{"formula": "TiS3", "sg": "P21/m", "case": "ultrathin sheet, 1 layer", "xc": "PET-OMAD-S (machine-learned potential)", "remark": "doubtful: it includes the strain energy of another functional's geometry", "formation energy [eV/atom]": -1.08}
{"formula": "InPd2Rh2Mn", "sg": "Pm", "xc": "MACE-MPA-0 (machine-learned potential)", "formation energy [eV/atom]": -0.26}
{"formula": "SnSSe", "sg": "P-3m1", "case": "ultrathin sheet, 1 layer", "xc": "MACE-MPA-0+D3(BJ) (machine-learned potential)", "formation energy [eV/atom]": -0.38}
{"formula": "ordered Al0.75Ga0.25N", "sg": "P63mc", "xc": "PBE+D3(BJ)", "remark": "doubtful: it includes the strain energy of another functional's geometry", "formation energy [eV/atom]": -1.39}
{"formula": "orthorhombic NiGe", "sg": "Pnma", "xc": "DFT-PBE", "remark": "doubtful: it includes the strain energy of another functional's geometry", "formation energy [eV/atom]": -0.30}
{"formula": "wurtzite CdSe", "sg": "P63mc", "xc": "PBE+D3(BJ)", "remark": "doubtful: it includes the strain energy of another functional's geometry", "formation energy [eV/atom]": -0.55, "observed": "formation enthalpy = -136 kJ/mol (α (hexagonal), 298 K)"}
{"formula": "D019 Al3La", "xc": "SevenNet-l3i5 (machine-learned potential)", "formation energy [eV/atom]": -0.47, "observed": "formation enthalpy = -176 kJ/mol (powder, direct calorimetry)"}
{"formula": "GeAs", "case": "ultrathin sheet", "xc": "MACE-MPA-0+D3(BJ) (machine-learned potential)", "formation energy [eV/atom]": 0.10}
{"formula": "In6P3Sb2As", "sg": "Cm", "xc": "SevenNet-0 (machine-learned potential)", "formation energy [eV/atom]": -0.15}
{"formula": "Pd3Ir", "sg": "Pm-3m", "xc": "DFT-PBE", "formation energy [eV/atom]": 0.14}
{"formula": "ordered MoAs0.5P0.5", "sg": "Pmc21", "xc": "PET-MAD-S 1.6 (machine-learned potential)", "formation energy [eV/atom]": -0.42}
{"formula": "SiGeO4", "sg": "P63mc", "xc": "SCAN", "remark": "doubtful: it includes the strain energy of another functional's geometry", "formation energy [eV/atom]": -2.32}
{"formula": "SbPbAsO6", "sg": "P312", "xc": "MACE-MPA-0 (machine-learned potential)", "formation energy [eV/atom]": -1.52}
{"formula": "Ti4S4TeSe3", "sg": "P3m1", "case": "ultrathin sheet, 1 layer", "xc": "PBE+D3(BJ)", "formation energy [eV/atom]": -1.12}
{"formula": "CrCsF4", "sg": "P-62m", "xc": "DFT (r2SCAN)", "remark": "doubtful: it includes the strain energy of another functional's geometry", "formation energy [eV/atom]": -3.15}
{"formula": "Co3Si2", "sg": "P-6m2", "xc": "DFT (LDA)", "remark": "doubtful: it includes the strain energy of another functional's geometry", "formation energy [eV/atom]": -0.46}
{"formula": "ZrTiTe4", "case": "sheet", "xc": "SevenNet-0 (machine-learned potential)", "formation energy [eV/atom]": -0.82}
{"formula": "Sn8GaAlIn2P4", "sg": "P-6m2", "xc": "PET-MAD-S 1.6 (machine-learned potential)", "formation energy [eV/atom]": 0.12}
{"formula": "Sn2RbKO3", "sg": "R-3m", "xc": "DFT (LDA)", "formation energy [eV/atom]": -1.69}
{"formula": "TiK4O4", "sg": "P-1", "xc": "MACE-MPA-0 (machine-learned potential)", "formation energy [eV/atom]": -2.21}
{"formula": "ScLa3Ge3", "sg": "P-6m2", "xc": "vdW-DF2", "remark": "doubtful: it includes the strain energy of another functional's geometry", "formation energy [eV/atom]": -0.69}
{"formula": "B19 PtMo", "xc": "DFT-PBE", "formation energy [eV/atom]": -0.33}
{"formula": "ordered Al1.5Ga0.5O3", "sg": "R3", "xc": "SevenNet-0 (machine-learned potential)", "formation energy [eV/atom]": -2.75}
{"formula": "Al3Pt2", "sg": "P-3m1", "xc": "PET-OMat-S (machine-learned potential)", "formation energy [eV/atom]": -1.00, "observed": "formation enthalpy = -475 kJ/mol (quoted from the de Boer and Pretorius compilations)"}